- In2ScGaO6 in R3, #146, under uniaxial strain of -0.8% in the [11-20] direction: PBE cell parameter a 5.394 Å, lattice parameter c 14.41 Å, ρ 6.078 g/cm3, average distance from each atom to its closest neighbor 2.044 Å, shortest Ga–neighbor distance in the first coordination shell 1.976 Å, longest Ga bond length in the first coordination shell 2.130 Å
- ScVMnCo in P4mm, #99: PBEsol cell parameter a 2.926 Å, lattice parameter c 6.058 Å, ρ 6.714 g/cm3, average distance from each atom to its closest neighbor 2.496 Å
- W2MoO9 in Cmmm, -1.5% uniaxial strain along [010]: PBEsol cell parameter a 7.433 Å, cell length b 12.61 Å, lattice parameter c 3.805 Å, ρ 5.660 g/cm3, average distance from each atom to its closest neighbor 1.894 Å, shortest W–neighbor distance in the first coordination shell 1.891 Å
- Ru3Cu2NiAl6 in Cmmm, #65, under uniaxial strain of -2.4% in the [010] direction: r2SCAN cell parameter a 4.295 Å, cell length b 12.53 Å, lattice parameter c 5.702 Å, ρ 7.047 g/cm3, average distance from each atom to its closest neighbor 2.510 Å, shortest Ru–neighbor distance in the first coordination shell 2.489 Å
- Bi2MnFeO6 in R3, #146, biaxially strained by -1% in the (0001) plane: PBEsol cell parameter a 5.437 Å, lattice parameter c 13.59 Å, ρ 8.945 g/cm3, average distance from each atom to its closest neighbor 2.016 Å, shortest O–neighbor distance in the first coordination shell 1.915 Å, longest O bond length in the first coordination shell 2.060 Å
- V2Cr2O5F7 in C2, #5: PBE+U cell parameter a 9.289 Å, cell length b 5.204 Å, lattice parameter c 8.952 Å, angle β between the conventional lattice vectors a and c 109.1 deg
- LaPd2Ge2 in I4/mmm, #139, at a pressure of 4 GPa: PBE cell parameter a 4.352 Å, lattice parameter c 10.10 Å, ρ 8.626 g/cm3, average distance from each atom to its closest neighbor 2.668 Å, shortest La–neighbor distance in the first coordination shell 3.318 Å, longest La bond length in the first coordination shell 3.334 Å [lab value: LaPd2Ge2 (CeAl2Ga2 type, I4/mmm) at ambient pressure: a = 4.338, c = 10.063 Å]
- Ta2N in P-3m1, -2.4% uniaxial strain along [0001]: PBEsol cell parameter a 3.110 Å, lattice parameter c 4.705 Å, ρ 15.83 g/cm3, average distance from each atom to its closest neighbor 2.152 Å, shortest Ta–neighbor distance in the first coordination shell 2.152 Å, longest Ta bond length in the first coordination shell 2.152 Å [lab value: unstrained Ta2N (Mo2C type, pseudohexagonal, P-3m1): a = 3.048, c = 4.918 Å; unstrained Ta2N (hexagonal): density 15.81 g/cm³]
- Sc2Ru3Ni3C2 in P-4m2, +2% biaxial strain in the (001) plane: PBE cell parameter a 4.052 Å, lattice parameter c 7.867 Å, ρ 7.627 g/cm3, average distance from each atom to its closest neighbor 2.146 Å, shortest Ru–neighbor distance in the first coordination shell 2.027 Å, longest Ru bond length in the first coordination shell 2.045 Å
- rhombohedral barium titanium oxide, at a pressure of 10 GPa: PBE cell parameter a 5.609 Å, lattice parameter c 6.879 Å, ρ 6.199 g/cm3, average distance from each atom to its closest neighbor 2.079 Å, shortest Ba–neighbor distance in the first coordination shell 2.765 Å, longest Ba bond length in the first coordination shell 2.849 Å [lab value: BaTiO3 (R3m) at ambient pressure: a = 5.655, c = 6.953 Å (diffraction); BaTiO3 (phase II) at ambient pressure: density 6.02 g/cm³ (calculated density, as from X-ray cell)]
- TiNbSiGe in Pmmm, #47, under uniaxial strain of +3% in the [001] direction: PBEsol cell parameter a 3.513 Å, cell length b 4.569 Å, lattice parameter c 7.760 Å, ρ 6.438 g/cm3, average distance from each atom to its closest neighbor 2.599 Å, shortest Ge–neighbor distance in the first coordination shell 2.575 Å
- α-potassium gadolinium double tungstate: PBE+U cell parameter a 11.13 Å, cell length b 10.79 Å, lattice parameter c 7.468 Å, angle β between the conventional lattice vectors a and c 130.6 deg [lab value: a = 10.652, b = 10.374, c = 7.582 Å (single crystal, single-crystal X-ray diffraction, on the paper's own axes)]
- CdZn5S3Se3 in P3m1: PBE cell parameter a 4.002 Å, lattice parameter c 19.68 Å, ρ 4.698 g/cm3, average distance from each atom to its closest neighbor 2.419 Å
- Si2CGe in R3m, #160: PBE cell parameter a 3.447 Å, lattice parameter c 17.91 Å, ρ 3.807 g/cm3, average distance from each atom to its closest neighbor 2.044 Å, shortest C–neighbor distance in the first coordination shell 1.913 Å, longest C bond length in the first coordination shell 2.061 Å
- Gd2Pr3Ni2 in C2/c, #15: PBE+U cell parameter a 17.00 Å, cell length b 6.512 Å, lattice parameter c 7.056 Å, angle β between the conventional lattice vectors a and c 96.40 deg
- Ti3VO8 in Cmmm, started as Cmmm (form 1): PBEsol cell parameter a 6.457 Å, cell length b 6.490 Å, lattice parameter c 5.821 Å, ρ 4.391 g/cm3, average distance from each atom to its closest neighbor 1.922 Å, closest interatomic contact involving vanadium 1.900 Å